Simulation summary

Compound; Symmetry; System; Theory; Remark; Result; measured
AgCd2GaS4; Pmn2_1, #31; -; HSE06 hybrid DFT; -; "computed least direct gap 2.23 eV; computed band gap with spin-orbit coupling 2.22 eV"; optical gap 2.15 eV (orthorhombic, 300 K)
GaTaO3; C2/m, #12; -; HSE06 hybrid DFT; -; "computed least direct gap 3.20 eV; computed band gap with spin-orbit coupling 2.99 eV"; -
Ca13Nb3Si8O36; P1, #1; -; HSE06 hybrid DFT; -; computed least direct gap 2.06 eV; -
SrHfN2; P4/nmm; -; HSE06 hybrid DFT; -; computed least direct gap 2.60 eV; -
LaTa3O9; Pnma, #62; -; HSE06 hybrid DFT; -; "computed least direct gap 4.34 eV; computed band gap with spin-orbit coupling 4.31 eV"; LaTa3O9 (perovskite): band gap 3.87 eV
orthorhombic CaGe2O5; -; -; r2SCANh; -; "computed least direct gap 4.79 eV; computed band gap with spin-orbit coupling 4.79 eV; density 5.12 g/cm³; energy above competing phases -10 meV/atom"; CaGe2O5 (phase not stated): density 4.86 g/cm³
CdZnS2; P-4m2; -; HSE06 hybrid DFT; -; computed least direct gap 2.58 eV; -
GeS2; P42/nmc; -; HSE06 hybrid DFT; -; "computed least direct gap 2.44 eV; computed band gap with spin-orbit coupling 2.26 eV"; GeS2 (amorphous, glass): optical gap 3.2 eV (approximate)
bismuth arsenate; I4_1/a, #88; -; HSE06 hybrid DFT; -; "computed least direct gap 4.57 eV; computed band gap with spin-orbit coupling 3.87 eV"; -
Cu2SiTe3; Cc, #9; -; HSEsol; -; "computed least direct gap 1.10 eV; density 5.87 g/cm³; energy above competing phases -5 meV/atom"; Cu2SiTe3 (cubic or tetragonal): density 5.69 g/cm³ (X-ray density, X-ray diffraction)
TmAgMo2O8; P4/nnc, #126; non-spin-polarized; r2SCAN meta-GGA; 4f levels left out; computed least direct gap 2.78 eV; -
ThTiO4; I4_1/a, #88; -; HSE06 hybrid DFT; -; "computed least direct gap 5.56 eV; computed band gap with spin-orbit coupling 5.40 eV"; -
strontium zinc oxide; Pnma, #62; -; HSE06 hybrid DFT; -; computed least direct gap 3.90 eV; SrZnO2 (Pnma): band gap 3.95 eV (nanostructure, optical absorption edge)
KSr2Si4O10F; P21/c; -; HSE06 hybrid DFT; -; computed least direct gap 6.70 eV; -
PbGeS2; P21/c; -; HSE06 hybrid DFT; -; "computed least direct gap 2.03 eV; computed band gap with spin-orbit coupling 1.55 eV"; -
zinc aluminum telluride; I-4, #82; -; HSE06 hybrid DFT; -; "computed least direct gap 2.57 eV; computed band gap with spin-orbit coupling 2.15 eV"; -
Ag2GeS3; Cmc2_1, #36; -; r2SCAN meta-GGA; -; computed least direct gap 1.14 eV; smallest direct gap 2.13 eV (powder, UV-vis diffuse reflectance)
Li7VAs4; P42/nmc; -; HSE06 hybrid DFT; -; "computed least direct gap 1.17 eV; computed band gap with spin-orbit coupling 1.17 eV"; -
Ga4GeSb2Se; I-42m, #121; -; HSE06 hybrid DFT; -; "computed least direct gap 0.71 eV; computed band gap with spin-orbit coupling 0.51 eV"; -
Mg2In2S5; P-3m1, #164; -; HSE06 hybrid DFT; -; "computed least direct gap 2.16 eV; computed band gap with spin-orbit coupling 2.13 eV"; -
ZnAl2S4; Fd-3m; -; r2SCAN meta-GGA; -; computed least direct gap 2.95 eV; -
BiAuW2O8; C2/m; -; HSE06 hybrid DFT; -; computed least direct gap 3.53 eV; -
NaSrHfNbO6; F-43m, #216; -; HSE06 hybrid DFT; -; "computed least direct gap 4.04 eV; density 6.06 g/cm³; energy above competing phases 24 meV/atom"; -
wurtzite cadmium sulphide; P6_3mc, #186; -; HSE06 hybrid DFT; -; "computed least direct gap 2.18 eV; computed band gap with spin-orbit coupling 2.16 eV; density 4.70 g/cm³; energy above competing phases -432 meV/atom"; band gap 2.4 eV (295 K), density 4.8 g/cm³ (Ag-activated scintillator)
ordered Hf0.25Zr0.75O2; P-1, #2; -; HSE06 hybrid DFT; -; computed least direct gap 5.35 eV; -
Mg2MnWO6; R3, #146; -; HSE06 hybrid DFT; -; computed least direct gap 3.12 eV; -
Sr5Nb4O15; P-3c1, #165; -; HSE06 hybrid DFT; -; computed least direct gap 4.42 eV; band gap 4.04 eV (powder, diffuse reflectance onset)
ZnGaAsS; Pmn21; -; r2SCAN meta-GGA; -; computed least direct gap 1.49 eV; -
BaAgP; P6_3/mmc, #194; -; HSE06 hybrid DFT; -; "computed least direct gap 1.10 eV; density 5.84 g/cm³; energy above competing phases -70 meV/atom"; -
Ra4Ti3O10; Fmm2, #42; -; HSE06 hybrid DFT; -; "computed least direct gap 4.50 eV; computed band gap with spin-orbit coupling 4.23 eV"; -
ordered Ba0.125Sr0.875Cu2SiSe4; I222, #23; -; r2SCANh; -; "computed least direct gap 1.94 eV; density 4.93 g/cm³; energy above competing phases 30 meV/atom"; -
calcium peroxide; Pa-3, #205; -; HSE06 hybrid DFT; -; computed least direct gap 5.73 eV; -